First-principles data

We ran PBEsol on Al2RhRu in P4/mmm and found that its ΔE_f is -0.90 eV atom⁻¹.
We ran PBEsol+D3 on orthorhombic tridymite (silicon dioxide) in C2221 (+1.5% axial strain along [100] at fixed cross-section) and found that its strain energy is 0.549 meV atom⁻¹ and its σ_uniaxial (tensile > 0) is 0.897 GPa.
When HfAl2SrO6 in P4/mmm is calculated with PBEsol, the mean atomic volume is 9.9 Å³/atom.
We ran PBEsol on WPdSi in I4mm and found that its calculated energy gap is 0.00 eV.
When rhombohedral germanium monotelluride (+1.6% (11-20) biaxial strain, out-of-plane dimension fixed) is calculated with CHGNet 0.3.0 (machine-learned potential), the lowest zone-center optical phonon frequency (negative if imaginary) is 22.70 cm-1.
We ran PET-MAD-S 1.6 (machine-learned potential) on PdTiZr2Si4 in Pm and found that its mean atomic volume is 16.5 Å³/atom.
We ran PET-MAD-S 1.6 (machine-learned potential) on TaCu3As2I2 in Cmm2 (+1.5% (010) biaxial strain, out-of-plane dimension fixed) and found that its strain energy is 2.756 meV atom⁻¹ and its mean in-plane stress (negative in compression) is 1.089 GPa.
We ran PET-OMAD-S (machine-learned potential) on Ta3VC4 in P21/m (-1% biaxial strain in the (001) plane) and found that its strain energy is 3.215 meV atom⁻¹ and its mean in-plane stress (negative in compression) is -4.976 GPa.
We ran r2SCAN on ReMn2O6 in P42/mnm and found that its maximum local spin moment is 4.000 μB.
When ScSbTe3 in C2/m is calculated with r2SCAN+D3(BJ)-ATM (remark: doubtful: it includes the strain energy of another functional's geometry), the ΔE_f is -0.67 eV atom⁻¹.
We ran r2SCAN on Si3C in P-4m2 and found that its stiffness matrix element C33 is 262.4 GPa, its stiffness matrix element C44 is 127.6 GPa, its VRH Poisson's ratio is 0.208, its H_V (empirical estimate) is 14.53 GPa, its longitudinal sound velocity v_l (polycrystalline) is 9.793 km/s and its polycrystalline shear wave velocity is 5.947 km/s.
We ran B3LYP on ordered Cd0.4Zn0.6Se0.2Te0.8 in R3m and found that its calculated E_g (direct) is 1.624 eV.
We ran PBE on NbScSi2 in Amm2 and found that its mean atomic volume is 16.9 Å³/atom.
When Ga2S2Te in I41md is calculated with HSE06@PBE, the calculated energy gap is 2.95 eV.
In experiments on AgCrSe2 (R3m), the ordered moment is 2.55 μB (for Cr, powder neutron diffraction). We ran mBJ on AgCrSe2 (silver chromium diselenide) in R3m (FM state) and found that its maximum local spin moment is 2.833 μB.
When a 2D sheet of ordered GeSe0.5Te0.5 (under an in-plane biaxial strain of +0.5%) is calculated with r2SCAN+rVV10, the mean nearest-neighbour (NN) spacing is 2.613 angstrom, the geometric thickness (center to center of the outermost atoms) is 8.750 angstrom, the minimum distance from Te to its nearest neighbors is 2.758 angstrom and the longest Te bond length in the first coordination shell is 3.487 angstrom.
We ran SevenNet-0 (machine-learned potential) on Pb2K2Si2O7 in P-3 and found that its mean atomic volume is 17.2 Å³/atom.
We ran PBE on Co3NiGeSi3 in R3 (+2% biaxial strain in the (0001) plane, other dimensions held) and found that its density of electronic states g(E) within roughly 0.2 eV on either side of the Fermi level is 0.406 states/eV per atom.
We ran r2SCAN on Cd5ZnTe6 in P31m ((0001) in-plane biaxial strain of +1%) and found that its mean atomic volume is 34.5 Å³/atom.
In the lab, unstrained LaCN2Cl (P21/m) shows a volume of 15.92 Å³/atom (diffraction). When LaCN2Cl in P21/m (+3% biaxial strain in the (001) plane) is calculated with PBEsol, the mean atomic volume is 16.1 Å³/atom.
When a 2D sheet of HfTe2I2 is calculated with HSE06@PBE, the conduction band minimum below the vacuum level is 3.78 eV.
When beta-nickel monoaluminide is calculated with PBEsol, the density of electronic states g(E) within roughly 0.2 eV on either side of the Fermi level is 0.411 states/eV per atom, the average Fermi velocity is 7.405 10⁵ m/s, the isotropically averaged Drude plasma energy is 7.267 eV and the directionally averaged resistivity–mean free path product is 7.243 10⁻¹⁶ Ω m².
In experiments on FeCo (Pm-3m), the ordered moment is 2.9 μB (for Fe). When FeCo in Pm-3m is calculated with PBE (remark: doubtful: the cells may differ in a second way, such as a distortion that only some of them made, so their differences needn't come from the stated change), the density of electronic states g(E) within roughly 0.4 eV on either side of the Fermi level is 0.702 states/eV per atom, the spin polarization near the Fermi level is -54.40 % and the maximum local spin moment is 2.727 μB.
Measurements on TiCo2 (Fd-3m) find a volume of 12.55 Å³/atom (diffraction). We ran MEAM (force field) on C36 TiCo2 in P63/mmc and found that its mean atomic volume is 12.1 Å³/atom.
When Mg2SnGeO6 in R3 is calculated with PBE (remark: doubtful), the orientationally averaged effective hole mass (harmonic average) is 1.945 m_0.
We ran PBE+D3(BJ) on ordered Cd0.5Hg0.5Te in P-6m2 (starting from the Amm2 structure) (remark: doubtful) and found that its density of electronic states g(E) within roughly 0.2 eV on either side of the Fermi level is 0.269 states/eV per atom.
We ran PBEsol on BaCaHf2O6 in P4/mmm (remark: doubtful) and found that its orientationally averaged effective hole mass (harmonic average) is 1.206 m_0.
When CoSr2LiN2 in P42/mnm (ferromagnetic (001) planes stacked antiferromagnetically) is calculated with PBE, the mean atomic volume is 17.9 Å³/atom.
We ran PBE on Sn2PbSrO6 in Pmm2 and found that its mean atomic volume is 14.0 Å³/atom.
When ferroelectric LiNbO3 in R3c (started as Cc) is calculated with MACE-MPA-0 (machine-learned potential), the structural energy difference relative to the R-3 form is -14.57 meV atom⁻¹.
When FeKTe2 in C2/c is calculated with PBE (remark: doubtful: the gap is so narrow that the bands may be inverted), the orientationally averaged effective hole mass (harmonic average) is 0.830 m_0.
We ran LDA on Pb3ZrTi2O9 in P4mm and found that its orientationally averaged effective hole mass (harmonic average) is 0.603 m_0.